r2SCAN meta-GGA predicts that tetragonal Ti<sub>4</sub>NbRh<sub>3</sub> (P4/mmm) has a colour parameter L* of 76, a CIELAB a* of 2, a yellowness (b*) of 2 and a C*<sub>ab</sub> of 3.

r2SCAN+U gives Na4CoO3 (Cc) a Bader partial charge averaged over Na sites of 0.84 e, a Bader partial charge averaged over Co sites of 0.99 e and a Bader partial charge averaged over O sites of -1.45 e.

r2SCAN meta-GGA predicts that La5Ga3 (I4/mcm) has a volume of 29.7 Å^3/atom. In the lab, La5Ga3 (P4/ncc) shows a volume of 30.02 Å³/atom (diffraction).

r2SCAN+rVV10 gives monoclinic C<sub>10</sub>H<sub>10</sub>N<sub>2</sub>S<sub>6</sub>Zn (C2/c) an energy above the convex hull of 187 meV/atom, an atomization energy per atom of 4.55 eV per atom and a calculated density of 1.77 g/cm3.

r2SCAN meta-GGA predicts that Mg3CuZn8 (R3m) has an ε<sub>2</sub>^inter(0.5 eV) of 50, an ε<sub>2</sub>^inter(0.75 eV) of 52, an ε<sub>2</sub>^inter(1 eV) of 71, an ε<sub>2</sub>^inter(1.25 eV) of 50, an ε<sub>2</sub>^inter(1.5 eV) of 41 and an ε<sub>2</sub>^inter(2 eV) of 43.

r2SCAN meta-GGA predicts that hexagonal Sm<sub>7</sub>Rh<sub>3</sub> (P6<sub>3</sub>mc) (remark: metallic, and in good metals electrons carry most of the heat) has a bulk modulus divided by modulus of rigidity of 2.69, a v<sub>l</sub> of 3.09 km s⁻¹, a shear sound velocity of 1.54 km s⁻¹, an average elastic wave velocity v<sub>m</sub> of 1.73 km s⁻¹, a Debye temperature of 171 K and a minimum lattice thermal conductivity of 0.38 W m⁻¹ K⁻¹.

r2SCAN meta-GGA gives tetragonal La<sub>5</sub>Mg<sub>4</sub>Cu<sub>4</sub> (I4/m) a shortest Mg–Cu distance of 2.67 Å and a shortest La–Cu distance of 2.92 Å.

r2SCAN shifted to the HSE06 gap gives monoclinic IrPS (P2<sub>1</sub>/c) a calculated absorption threshold measured from the band-gap energy of 0.40 eV, an E<sub>onset</sub> (direct absorption, α = 10/μm) of 2.81 eV, an α at 589 nm (direct transitions only) of 0.00 per μm and an ideal solar cell efficiency η (thickness L = 0.5 μm, direct absorption) of 9.7 %.

r2SCAN+rVV10 gives rhombohedral Ba<sub>2</sub>SI<sub>2</sub> (R-3m) a hole effective mass in the ab plane of 1.7 m0 and a hole mass parallel to the c-axis of 0.71 m0.

r2SCAN+rVV10 predicts that triclinic C<sub>11</sub>H<sub>11</sub>N<sub>3</sub>O<sub>2</sub>S (P-1) has a m*<sub>h</sub> (12° off [101]) of 1.1 m0, a m*<sub>h</sub> (27° off [110]) of 12 m0 and a m*<sub>h</sub> (19° off [1−10]) of 12 m0.

r2SCAN+rVV10 shifted to the HSE06 gap predicts that tetragonal Al<sub>2</sub>SeS<sub>2</sub> (I4<sub>1</sub>md) has an E<sub>onset</sub> (direct absorption, α = 1/μm) of 4.08 eV, a calculated absorption threshold measured from the band-gap energy of 0.27 eV, an E<sub>onset</sub> (direct absorption, α = 10/μm) of 4.61 eV, an α at 589 nm (direct transitions only) of 0.00 per μm and an ideal solar cell efficiency η (thickness L = 0.5 μm, direct absorption) of 0.0 %.

r2SCAN meta-GGA predicts that tetragonal CrZn<sub>2</sub>Ga (P4/mmm) has an ε<sub>2</sub>^inter(3 eV) of 17 and an ε<sub>2</sub>^inter(5 eV) of 8.4.